Calculated properties

crystal & space group & case & functional & remark & result & experiment \\
\hline
KTlAgTaSe4 & I222 & - & hybrid DFT (HSE06) & - & computed band gap 2.6 eV & - \\
Ge₁₁C₅ & P3m1 & - & DFT (PBEsol) & without LO-TO splitting & highest Γ-point phonon frequency 1220 cm⁻¹ & - \\
Y4PSb3 & Cmmm & - & PET-OMat-S (machine-learned potential) & - & bulk modulus K 63 GPa & - \\
YRhCuZn intermetallic & F4̄3m & lattice parameters set to YRhPdZn values & DFT (r2SCAN) & - & computed band gap 0.0 eV & - \\
Co₄NiPtGa₆ intermetallic & I4/mmm & P = 15 GPa & PET-OMat-S (machine-learned potential) & without LO-TO splitting & highest Γ-point phonon frequency 315 cm⁻¹ & - \\
ordered ZnS₀.₂₅Te₀.₇₅ & R3m & - & PET-OMAD-S (machine-learned potential) & without LO-TO splitting & highest Γ-point phonon frequency 300 cm⁻¹ & - \\
vanadium digermanide & I4/mmm & +5.4% [001]/[110] shear strain & hybrid DFT (HSE06) & - & density of states N(E) averaged over approximately E_F ± 0.2 eV 0.329 states/eV per atom; mean Fermi speed 6.283 10⁵ m/s; E_strained − E_unstrained 20.87 meV/atom; shearing stress (τ) 8.748 GPa & - \\
Sn₂Pb₃Se₆ (tin lead selenide) & C2 & - & DFT (PBEsol) & - & lowest q = 0 optical phonon frequency ν_opt (minus sign if imaginary) 37.57 cm⁻¹ & - \\
orthorhombic Sb2Se3 & Pnma & - & BEEF-vdW & - & mean atomic volume 31 A^3/atom & volume 27.09 Å³/atom (diffraction) \\
ordered ZnS₀.₂₅Se₀.₅Te₀.₂₅ & R3m & - & HISS+SOC & - & computed lowest direct bandgap 1.396 eV; direction-averaged hole mass m_h (harmonic mean) 0.287 m0 & - \\
Ta3NbS8 & R-3m & on the lattice of Ta3NbSe8 & HSE06+D3(BJ) & - & density of states N(E) averaged over approximately E_F ± 0.4 eV 0.397 states/eV per atom & - \\
SrCdSn2O6 & R3 & - & HSEsol & - & computed band gap 3.1 eV & - \\
In2PbBr6 & R3 & - & DFT (PBEsol) & - & elastic-constant Debye temperature T_D 92.01 K & - \\
ZrAlGa₂ intermetallic & P4/mmm & lattice parameters set to ZrZnGa₂ values & SevenNet-l3i5 (machine-learned potential) & - & lowest q = 0 optical phonon frequency ν_opt (minus sign if imaginary) 84.77 cm⁻¹ & - \\
MgGeN2O8 & C2/m & - & DFT (PBEsol) & doubtful & direction-averaged hole mass m_h (harmonic mean) 1.998 m0 & - \\
MgZrIrIn & F-43m & - & hybrid DFT (HSE06) & - & computed lowest direct bandgap 1.874 eV; direction-averaged hole mass m_h (harmonic mean) 0.522 m0; modulus of rigidity (Hill average) 58.64 GPa; modulus of elasticity (Hill average) 154.9 GPa; single-crystal elastic constant C11 178.0 GPa; single-crystal elastic constant C12 127.7 GPa & - \\
Ru₅IrNi₃ intermetallic & P31m & - & DFT (PBEsol) & - & mean atomic volume 13 A^3/atom & - \\
Al₂SSe₂ & Cc & under biaxial strain of +2% in the (010) plane, other dimensions fixed & DFT (LDA) & - & E_strained − E_unstrained 4.483 meV/atom; mean in-plane stress σ_∥ (positive = tensile) 1.582 GPa & - \\
Y2ZnIn & Fm-3m & +0.5% biaxial strain in the (110) plane & CHGNet 0.3.0 (machine-learned potential) & - & mean atomic volume 25 A^3/atom & - \\
Pb4S3Se3Te2 & P3m1 & - & DFT (LDA) & doubtful: it includes the strain energy of another functional's geometry & E_form -0.1 eV per atom & - \\
zinc selenide & - & under uniaxial strain of +2.25% in the [110] direction, other dimensions fixed & DFT (PBEsol) & - & computed lowest direct bandgap 1.097 eV & unstrained ZnSe (zincblende, F-43m): band gap 2.67 eV \\
Pd₃PtSn₄ intermetallic & Pm & - & hybrid DFT (HSE06) & - & E_form -0.7 eV per atom & - \\
PbSi₂Ge₃ & Imm2 & - & DFT (r2SCAN) & - & crystal density 5.506 g/cm^3; mean distance to the closest neighbouring atom 2.445 Å; a-axis lattice constant 4.072 Å; unit-cell edge length b 12.24 Å; length of lattice vector c 5.821 Å; avg. NN distance at the Pb site (4 neighbors) 2.695 Å & - \\
spinel MgTi₂O₄ & - & ε_biax = +2% in the (110) plane & GFN1-xTB (tight binding) & without LO-TO splitting & highest Γ-point phonon frequency 537 cm⁻¹ & - \\
ordered GaAs₀.₈Sb₀.₂ & I4̄m2 & - & DFT (PBEsol) & without LO-TO splitting & highest Γ-point phonon frequency 267 cm⁻¹ & - \\
HfSn2S5Se & Cm & -4.5% uniaxial strain along [001] & PET-MAD-S 1.6+D3(BJ) (machine-learned potential) & without LO-TO splitting & highest Γ-point phonon frequency 341 cm⁻¹ & - \\
ordered Cd₀.₅Mg₀.₅S₀.₂₅Se₀.₇₅ & P3m1 & - & hybrid DFT (HSE06) & - & computed band gap 2.2 eV & - \\
lithium triniobate & Cm & P = 2 GPa & DFT (r2SCAN) & - & ε_s 27 & LiNb3O8 (P21/c) at ambient pressure: static permittivity 34 \\
In3Ga2P5 & Imm2 & - & DFT (PBEsol) & - & lowest q = 0 optical phonon frequency ν_opt (minus sign if imaginary) 58.98 cm⁻¹ & - \\
Ca3SiO5 & P-43m & - & M05 & - & computed band gap 6.1 eV & - \\
Zn3TeS2 & I212121 & - & DFT (LDA) & - & mean atomic volume 19 A^3/atom & - \\
BaCu₂Ni intermetallic & R3m & - & HSEsol & - & density of states N(E) averaged over approximately E_F ± 0.2 eV 0.397 states/eV per atom; mean Fermi speed 6.420 10⁵ m/s & - \\